Formula, Symmetry, Case, Method, Remark, Result, measured
spinel Hf3N4, -, -, PBE, -, calculated bandgap energy 0.93 eV, "Hf3N4 (I-43d): band gap = 1.8 eV (at an unstated temperature, by x-ray absorption and emission)"
YGe2SbTe5, P3m1, P3m1 order with 10% unlike pairs, SevenNet-0 (machine-learned potential), doubtful: it includes the strain energy of another functional's geometry, energy relative to the P3m1 ordering with 20% unlike pairs 18.40 meV/atom, -
cubic perovskite AgTaO3, -, -, LDA, -, harmonic mean of the directional hole effective masses 1.587 m₀, -
W3NbS4Te4, Pm, -, r2SCAN+D3(BJ), -, average volume per atom 22.5 Å3/atom, -